Simulation summary

## P42/mnm IrO2(100) on Fd-3m Si(110)
r²SCAN+rVV10 results
remark: this method failed a lab check: work of separation
W_sep: 4.08 J/m2

## cubic C(100)/orthorhombic BaTiO₃(100) interface
r²SCAN+rVV10 results
shortest film–substrate distance: 1.43 Å

## rhombohedral TlBiTe₂(01-12)/rhombohedral Al₂O₃(0001) interface, coincidence cell 2
r²SCAN+rVV10 results
W_sep: 0.771 J/m2
shortest film–substrate distance: 2.59 Å
interface dipole (ID): 1.50 eV

## I4/mmm Ba3In2O6(001) on Fm-3m NaBr(100)
r²SCAN+rVV10 results
W_sep: 0.773 J/m2
shortest film–substrate distance: 2.37 Å
interface dipole (ID): -1.49 eV

## CdP2 [Pna21]
an estimate of the branch point (r²SCAN+rVV10) results
E_CNL − E_V: 0.41 eV

## hexagonal PtSb(10-11)/cubic MgSe₂(100) interface
r²SCAN+rVV10 results
shortest film–substrate distance: 2.48 Å
interface dipole (ID): 0.0705 eV

## film of trigonal ZrS₂(0001) on trigonal SrSb₂O₆(11-20)
r²SCAN+rVV10 with HSE06 band edges results
valence band offset (ZrS₂ relative to SrSb₂O₆): 1.96 eV
conduction band offset (ZrS₂ relative to SrSb₂O₆): -1.23 eV

## film of monoclinic SrGeO₃(100) on orthorhombic MoO₃(100), coincidence cell 2
r²SCAN+rVV10 with HSE06 band edges results
valence band offset (SrGeO₃ relative to MoO₃): 1.93 eV
conduction band offset (SrGeO₃ relative to MoO₃): 4.00 eV

## film of cubic GaP(100) on orthorhombic CuSbS₂(001)
r²SCAN+rVV10 with HSE06 band edges results
valence band offset (GaP relative to CuSbS₂): 0.0853 eV
conduction band offset (GaP relative to CuSbS₂): 0.658 eV

## rhombohedral PdCoO₂(0001)/orthorhombic Zn₂PN₃(100)
r²SCAN+rVV10 with HSE06 band edges results
remark: this method failed a lab check: a barrier's change between two metals on one substrate
Schottky barrier height for electrons: 2.27 eV
Schottky barrier height for holes: 1.94 eV

## β-Al₁.₂₅In₀.₂₅Ga₀.₅O₃–β-(Al₀.₂₅Ga₀.₇₅)₂O₃ heterointerface, coherently strained to (−201)-oriented β-Al₁.₅Ga₀.₅O₃
a dielectric-dependent hybrid + SOC results
conduction band offset (β-(Al0.25Ga0.75)2O3 relative to β-Al1.25In0.25Ga0.5O3): -0.339 eV
theoretical band gap E_g of β-Al₁.₂₅In₀.₂₅Ga₀.₅O₃: 6.08 eV
theoretical band gap E_g of β-(Al0.25Ga0.75)2O3: 5.75 eV

## bilayer with MoSe₂ on top of WSeS
r²SCAN+rVV10 with HSE06 band edges results
remark: this method failed a lab check: barrier for holes
valence band offset (WSeS relative to MoSe₂): -0.262 eV

## CrO₃ [Ama2, no. 40]
r²SCAN+rVV10 results
atomic volume: 13.7 Å3/atom
experimental value: volume 14.71 Å³/atom (diffraction)

## orthorhombic RuP₂(101)/cubic ZnTe(100) interface
r²SCAN+rVV10 results
W_sep: 1.24 J/m2
shortest film–substrate distance: 2.29 Å
interface dipole (ID): 0.314 eV

## film of TiO₂(100) [P4₂/mnm] on rhombohedral Bi₂Te₃(0001)
r²SCAN+rVV10 with HSE06 band edges results
valence band offset (TiO₂ relative to Bi₂Te₃): -2.70 eV
conduction band offset (TiO₂ relative to Bi₂Te₃): 0.412 eV

## film of orthorhombic CaCl₂(100) on hexagonal MoSe₂(0001)
r²SCAN+rVV10 with HSE06 band edges results
valence band offset (CaCl₂ relative to MoSe₂): -3.59 eV
conduction band offset (CaCl₂ relative to MoSe₂): 2.05 eV

## trigonal Ta₂C(01-11)/cubic CuBr(110) interface
r²SCAN+rVV10 results
shortest film–substrate distance: 1.93 Å
interface dipole (ID): 0.136 eV

## HfNb on amorphous ZrO2
r2SCAN meta-GGA results
remark: a learned potential made the glass
work function of the metal surface exposed by separating the interface: 3.70 eV
work of separation W_sep without relaxation: 3.93 J/m2

## film of cubic TiPtGe(110) on cubic TiNiSn(110)
r²SCAN+rVV10 with HSE06 band edges results
valence band offset (TiPtGe relative to TiNiSn): 0.217 eV
conduction band offset (TiPtGe relative to TiNiSn): 1.13 eV

## hexagonal NbSe₂(0001)/hexagonal NbB₂(0001) interface, coincidence cell 3
r²SCAN+rVV10 results
W_sep: 2.59 J/m2
shortest film–substrate distance: 2.55 Å
contact potential across the interface: 1.20 eV

## AlAs–InAlAs (In content 12.5%) heterointerface, coherently strained to (001)-oriented AlAs
HSE06 + SOC results
conduction band offset (In₀.₁₂₅Al₀.₈₇₅As relative to AlAs): 0.0360 eV
valence band offset (AlAs relative to In₀.₁₂₅Al₀.₈₇₅As): -0.138 eV
theoretical band gap E_g of AlAs: 1.99 eV
theoretical band gap E_g of In₀.₁₂₅Al₀.₈₇₅As: 1.89 eV

## InSe(0001) [P-6m2]/orthorhombic Sr₂Ge(100) interface
r²SCAN+rVV10 results
W_sep: 0.582 J/m2
shortest film–substrate distance: 3.08 Å
interface dipole (ID): 2.00 eV

## Sn on Ge(001)
r2SCAN meta-GGA results
interfacial energy per unit area (γ_int): 0.455 J/m2

## F-43m ZnSe(110) on R-3m RbTmO2(0001), fit 2
r²SCAN+rVV10 with HSE06 band edges results
remark: 4f levels left out
valence band offset (ZnSe relative to RbTmO₂): -1.74 eV
conduction band offset (ZnSe relative to RbTmO₂): -4.51 eV